Calculated properties

compound  symmetry  system  functional  remark  result  expt.
In2LaRbI6  R3  -  HSE06  -  calculated direct band gap 3.188 eV  -
In2Pt3Te2  R-3m  -  PBEsol  -  calculated E_gap 0.00 eV  -
alpha-PtO2  P63mc  -1% biaxial strain in the (0001) plane  evGW@r2SCAN  -  calculated E_gap 3.36 eV  PtO2 (P-3m1): band gap 1.8 eV (nanostructure, quoted from Jin et al.)
SnZn2SiAs4  I-42m  -1.6% biaxial strain in the (001) plane  AM05  doubtful: the gap is so narrow that the bands may be crossed or inverted  calculated direct band gap 0.058 eV  -
AuPdRhZr  Pmmm  -  PBEsol  -  N(E) within ~0.2 eV of E_F 0.186 states/eV per atom; average electron speed at the Fermi level 3.706 10⁵ m/s  -
Zn2SeTe  R3m  -  PBEsol  -  lowest zone-centre optic mode frequency (negative when imaginary) 44.92 cm⁻¹; isotropic average of the lattice thermal conductivity tensor at 300 K 11.59 W/mK; in-plane (⊥ c) lattice thermal conductivity at 300 K 11.74 W/mK; c-axis κ_lat at 300 K 11.28 W/mK; κ_l,avg (300 K, no isotope scattering) 12.06 W/mK  -
TaHf2CN  R3m  on the lattice of Hf2ZrCN  HSE06  -  calculated E_gap 0.00 eV  -
Cu3AgCl4  I-42m  -  HISS  -  calculated direct band gap 2.899 eV; hole effective mass (harmonic mean over directions) 1.117 m_0; isotropic shear modulus μ (Hill approximation) 8.20 GPa; E_VRH 23.13 GPa; elastic modulus C11 50.08 GPa; elastic modulus C12 40.43 GPa  -